DFT results

A15 AuNb3, (111) in-plane biaxial strain of -1.5% | DFT (r2SCAN) | volume per atom: 17.5 Å³ per atom [experiment: unstrained AuNb3 (Pm-3n): volume 17.56 Å³/atom (diffraction)]
MgTlSbBr6 (P312), under 2 GPa pressure | DFT (r2SCAN) | directionally averaged hole effective mass (harmonic mean): 1.630 m₀